Simulation summary

Within GGA-PBEsol, monoclinic Pb7SnS6Se2 in C2/m (-1% isotropic strain within the (100) plane) is found to have an energy relative to the unstrained cell of 1.132 meV/atom and a mean in-plane stress, positive in tension of -0.691 GPa.
Within HSE06+D3, hexagonal xenon in P6_3/mmc (-3.6% isotropic strain within the (0001) plane) is found to have a calculated smallest direct gap of 7.346 eV, an energy relative to the unstrained cell of 2.906 meV/atom and a mean in-plane stress, positive in tension of -0.183 GPa. In the lab, unstrained Xe (Fm-3m) shows an optical gap of 8.36 eV (n=1 exciton in VUV absorption).
hexagonal tungsten gallium carbide W3GaC2 in P6_3/mmc (external pressure of 16 GPa) was studied in CHGNet 0.3.0 (machine-learned potential), where its volume equals 11.7 Å³/atom.
monoclinic indium cobalt gallium fluoride InCoGaF6 in C2 was studied in PET-OMat-S (machine-learned potential), where its bulk modulus equals 37 GPa.
tetragonal Na2SiMoN4 in I-4 was studied in GGA-PBEsol, where its volume equals 13.5 Å³/atom.
hexagonal TiPt3SiGe in P-6m2 was studied in MACE-MPA-0 (machine-learned potential), where its formation energy equals -0.43 eV/atom.
hexagonal plutonium(III) fluoride in P6_3/m was studied in HSE06 hybrid DFT, where its largest spin moment on one atom equals 4.966 μB.
Within PBEsol+U, tetragonal uranium(IV) oxysulfide in P4/nmm is found to have a net magnetic moment of 0.67 μB/atom.
trigonal strontium zinc hydride Sr2ZnH6 in P-3m1 was studied in DFT-LDA, where its mean electron effective mass equals 0.35 m_e.
Within GGA-PBEsol, tetragonal magnesium lithium aluminum selenide Mg2LiAlSe4 in I-42m is found to have a static dielectric constant of 7.3.
Within DFT-LDA, tetragonal Co-Ga compound Co4Ga in I4/m (-1.2% isotropic strain within the (001) plane) is found to have an energy relative to the unstrained cell of 2.613 meV/atom and a mean in-plane stress, positive in tension of -3.437 GPa.
tetragonal tin zinc selenide SnZn3Se4 in I4/mmm was studied in PET-OMat-S (machine-learned potential), where its formation energy equals -0.39 eV/atom.
Within GLLB-SC, SnO in Cmce is found to have a calculated smallest direct gap of 2.973 eV. Measurements on SnO (P4/nmm) find a smallest direct gap of 2.27 eV.
Within TM, hexagonal chromium iron nitride Cr2FeN in P6_3/mmc is found to have a formation energy of -0.06 eV/atom.
Within GAM, NbWCo3 in Cc (remark: doubtful: it includes the strain energy of another functional's geometry) is found to have a formation energy of 0.24 eV/atom.
tetragonal nickel monogermanide in P4/mmm (in the unit cell of NiSi) was studied in GGA-PBEsol, where its mean distance to the nearest neighbour equals 2.453 Å and its mean distance from the Ge site to its 12 nearest neighbours equals 2.504 Å.